Formula  Space group  System  Method  Remark  Bulk modulus [GPa]  experimental value
Zr5Al2C3  R-3m  -  PET-OMAD-S (machine-learned potential)  -  124  -
rock-salt YSe  Fm-3m  -  DFT-r2SCAN  -  85  bulk modulus = 82 GPa (powder, high-pressure energy-dispersive XRD)
SiC  P-6m2  started as P-6m2  rev-vdW-DF2  -  94  SiC (β (3C), F-43m): bulk modulus = 225 GPa (298 K, from elastic constants)
SiPN3  Amm2  -  PET-OMat-S (machine-learned potential)  doubtful: the cell is unstable against strain in DFT  218  -
Y5Bi3  P63/mcm  -  PET-OMAD-S (machine-learned potential)  -  59  -
Li2Pt  P6/mmm  on the lattice of Li2Zn  PET-OMat-S (machine-learned potential)  -  44  -
TiIrGe2  Pmn21  -  PET-OMat-S (machine-learned potential)  -  140  -
Y3ScP4  Pm-3m  -  DFT-PBEsol  -  93  -
R8 Si  R-3  -  PET-OMAD-S (machine-learned potential)  -  82  bulk modulus = 108 GPa (Si-XII (r8), pressure derivative fixed at 5, compression)
Mn3Ag2Al5  P4/mmm  -  MACE-MPA-0 (machine-learned potential)  -  112  -
SnGe9  R3m  -  SevenNet-0 (machine-learned potential)  -  42  -
NbTaSi2  P4/mmm  on the lattice of HfTaSi2  PET-OMat-S (machine-learned potential)  -  132  -
In3P2As  P3m1  -  DFT (LDA)  -  66  -
zinc blende SiGe  F-43m  -  DFT-PBEsol  -  81  -
GaNO4  I-4  -  SevenNet-l3i5+D3(BJ) (machine-learned potential)  -  51  -
SrMgO2  R-3m  -  rigid-ion Morse (force field)  -  106  -
AlScO3  C2/m  -  MACE-MPA-0 (machine-learned potential)  -  160  AlScO3 (GdFeO3-type perovskite, Pnma): bulk modulus = 218 GPa (isothermal, from high-pressure compression)
Co2FeGa  Fm-3m  -  DFT-PBEsol  -  217  -
Cs2BrI  P4/mmm  -  DFT-PBE  -  11  -
LiMgPtSn  F-43m  -  DFT (LDA)  -  104  -
MgSnTe2  P4/mmm  -  DFT-PBE  -  43  -
CsCl-type RuAl  -  -  DFT-PBEsol  -  219  bulk modulus = 208 GPa
Al2SeS  P-6m2  -  PBE+D3(BJ)  -  32  -
Cd6S3SeTe2  Pmm2  -  MACE-MPA-0 (machine-learned potential)  -  42  -